{"formula": "trigonal K2Pb2Si2O7", "sg": "P-3", "case": "(10-10) surface plane, 9.9 Å slab", "xc": "GGA-PBEsol", "ionization potential [eV]": 4.58}
{"formula": "La5Pb3", "sg": "P63/mcm", "case": "Sb substituting for Pb, 1 in 12", "xc": "r²SCAN", "ΔE_sub [eV]": -1.12}
{"formula": "orthorhombic Cr5NbC6", "sg": "Pmmm", "xc": "rSCAN", "remark": "doubtful", "net magnetic moment μ [Bohr magnetons per atom]": 0.81}
{"formula": "rock-salt titanium monocarbide", "sg": "Fm-3m", "xc": "GFN1-xTB (tight binding)", "cell volume per atom [Å³ per atom]": 9.8, "experiment": "volume 10.13 Å³/atom (diffraction)"}
{"formula": "IrRhAs2I2", "case": "freestanding sheet", "xc": "DFT-LDA", "remark": "doubtful", "work function φ [eV]": 4.77}
{"formula": "monoclinic ordered Ge0.25Si0.75O2", "sg": "C2", "xc": "HSE", "theoretical widest band gap in the vicinity of the Fermi level [eV]": 6.575, "theoretical energy of the lowest unoccupied state relative to the highest occupied state [eV]": 6.575}
{"formula": "trigonal Ta4NbVN6", "sg": "P3", "xc": "SCAN", "cell volume per atom [Å³ per atom]": 11.0}
{"formula": "monoclinic Al2InGa3Sb6", "sg": "Cm", "case": "(010) surface plane, 13.1 Å slab", "xc": "DFT-LDA", "theoretical E_g [eV]": 0.57}
{"formula": "trigonal HgZnSeTe", "sg": "P3m1", "case": "(11-20) surface plane, 8.6 Å slab", "xc": "GGA-PBEsol", "ionization potential [eV]": 5.43}
{"formula": "rutile-type molybdenum dioxide", "case": "(001) surface plane, 5.4 Å slab", "xc": "GGA-PBEsol", "work function φ [eV]": 4.09, "experiment": "MoO2 (monoclinic distorted rutile, P21/c): work function 5.15 eV (VLEED)"}
{"formula": "monoclinic VSnS2Se2", "sg": "Pm", "xc": "PET-OMat-S (machine-learned potential)", "remark": "doubtful: it includes the strain energy of another functional's geometry", "formation energy from the elements [eV per atom]": -0.46}
{"formula": "rhombohedral CdHgSSe", "sg": "R3m", "case": "(11-20) surface plane, 4.2 Å slab", "xc": "GGA-PBE", "ionization potential [eV]": 5.60}